hexagonal GaTe, 2D slab, layer count 4
functional: LDA
ionization potential: 4.63 eV
measured: GaTe (C2/m): ionisation energy 4.95 eV

InSe, 2D slab
functional: LDA
ionization potential: 6.15 eV

hexagonal diamond Si (space group P63/mmc), (0001) surface, 12.7 Å film, hydrogen-capped
functional: WC
ionization potential: 4.52 eV

Ge₃SSeTe (space group Cm), (010) surface plane, slab thickness = 6.0 Å
functional: PBE
ionization potential: 5.07 eV

Ge₂AsP (space group Cm), 2D slab, layer count 2
functional: r2SCAN+D3(BJ)
remark: doubtful
ionization potential: 5.09 eV

ZnO, (101̄0) surface plane, slab thickness = 11.4 Å
functional: HSE06
ionization potential: 6.94 eV
measured: ionisation energy 7.82 eV ((10-10) face)

HgCd₂S₂Se (space group P3m1), (112̄0) surface plane, slab thickness = 8.4 Å
functional: PBE+D3(BJ)
ionization potential: 5.68 eV

Ge₂Sb₂Se₅ (space group P3̄m1), 2D slab, layer number N = 1
functional: LDA
ionization potential: 5.47 eV

RbLuOS (space group R3m), (112̄0) surface plane, slab thickness = 7.4 Å
functional: PBE+D3(BJ)
ionization potential: 4.25 eV

GeSi₃ (space group C2), (100) surface plane, 10.1 Å thick hydrogen-passivated film
functional: r2SCAN
ionization potential: 4.37 eV

cubic Ag₂O (space group Pn3̄m), (111) surface plane, slab thickness = 10.9 Å
functional: PBEsol
ionization potential: 5.03 eV

VCrCl₆, 2D slab
functional: r2SCAN
ionization potential: 6.80 eV

Ge₂SSe (space group Pmc2₁), 2D slab, layer count 3
functional: SCAN
remark: doubtful
ionization potential: 4.62 eV
measured: Ge2SSe (alloy, Pnma): ionisation energy 5.6 eV (XPS)

ZnTe, (110) surface plane, slab thickness = 6.6 Å
functional: RPBE+D3(BJ)
ionization potential: 5.19 eV
measured: ionisation energy 5.76 eV ((110) face)

Ga₂TeSe, neutral vacancy on the tellurium sublattice (site 3 of 3) in a sheet, cell size N_atoms = 36
functional: HSE06@PBE
remark: doubtful
ionization potential: 5.64 eV

chalcopyrite CuGaS₂ (space group I4̄2d), (110) surface plane, slab thickness = 3.8 Å
functional: PBEsol+D3
ionization potential: 5.92 eV

reidite (ZrSiO₄) (space group I4₁/a), (001) surface plane, slab thickness = 10.5 Å
functional: PBEsol
ionization potential: 7.45 eV

Hf2ZrSe6 (space group R-3), sheet, 2 layers
functional: PBE+D3(BJ)
ionization potential: 5.45 eV

Bi2Te2Se (space group R3m), sheet, 2 layers
functional: r2SCAN
remark: doubtful
ionization potential: 4.92 eV

La₄N₂S₃ (space group Pnnm), (100) surface plane, slab thickness = 6.8 Å
functional: PBE
remark: doubtful: the cells may differ in a second way, such as a distortion that only some of them made, so their differences needn't come from the stated change
ionization potential: 4.75 eV

3R-MoS2 (space group R3m), sheet, 1 layer
functional: LDA
ionization potential: 6.16 eV
measured: MoS2 (2H monolayer, P63/mmc): ionisation energy 6.02 eV (monolayer, UPS)

rhombohedral Sb₂Se₃, 2D slab, layer number N = 1
functional: LDA
ionization potential: 5.45 eV
measured: Sb2Se3 (orthorhombic, Pbnm setting, Pnma): ionisation energy 5.13 eV ((100) face, XPS valence band edge and secondary electron cut-off)

corundum-type In₂O₃ (space group R3̄c), (0001) surface plane, slab thickness = 12.1 Å
functional: HSE06@PBE
ionization potential: 7.53 eV
measured: In2O3 (Ia-3): ionisation energy 8.15 eV

rock-salt MgTe, (110) surface plane, slab thickness = 12.5 Å
functional: PBEsol
ionization potential: 4.75 eV